We ran revPBE on CuAu-ordered In0.5Ga0.5P (space group P-4m2) (-1% isotropic strain within the (001) plane) and found that its theoretical Eg (direct) is 0.889 eV. Experimentally, unstrained In0.5Ga0.5P (alloy, F-43m) has a band gap of 1.9 eV (298 K, direct, random alloy (disordered Ga/In)).
When ordered CdI1.5Cl0.5 (space group R-3m) (-0.8% isotropic strain within the (0001) plane) is calculated with HSE06@PBE, the theoretical Eg (direct) is 2.682 eV.
When MgAgAs-type hafnium nickel tin (-4.5% uniaxial deformation along [111], cell otherwise fixed) is calculated with DFT (LDA) (remark: doubtful: the gap is so narrow that the bands may be crossed or inverted), the theoretical Eg (direct) is 0.860 eV.
We ran HSE03 on tetragonal hafnium oxide and found that its theoretical Eg (direct) is 6.136 eV. Experimentally, HfO2 (phase not stated) has a smallest direct gap of 5.9 eV.
When wurtzite magnesium selenide (space group P6_3mc) ([0001]–[11-20] shear strain: +1.8%) is calculated with HSEsol, the theoretical Eg (direct) is 3.507 eV. When unstrained MgSe (zinc blende, F-43m) is measured, the band gap is 4.05 eV (300 K).
We ran GW (G₀W₀@PBE) on BC2P (space group P222_1) and found that its theoretical Eg (direct) is 1.545 eV.
When B2AsSb (space group P-4m2) (+2% biaxial strain in (001), no Poisson relaxation) is calculated with GW (G₀W₀@PBE), the theoretical Eg (direct) is 1.292 eV.
We ran WC on ordered Mg0.5Zn0.5O (space group Cm) (under an applied pressure of 4 GPa) and found that its theoretical Eg (direct) is 1.969 eV. When Mg0.5Zn0.5O (alloy, P63mc) is measured, the band gap is 4.5 eV (film).
When Bi2TaPO8 (space group Cm) is calculated with DFT (r2SCAN), the theoretical Eg (direct) is 3.553 eV.
We ran DFT-PBE on NbSbO5 (space group Cc) (-2.4% biaxial strain in the (001) plane, other dimensions held) and found that its theoretical Eg (direct) is 2.452 eV.
We ran DFT-PBEsol on bismuth indate (space group R32) ([1-100]–[11-20] shear strain: +1.5%) and found that its theoretical Eg (direct) is 1.667 eV.
We ran PBE0 on In2Ga3AlAs6 (space group P3m1) and found that its theoretical Eg (direct) is 1.471 eV.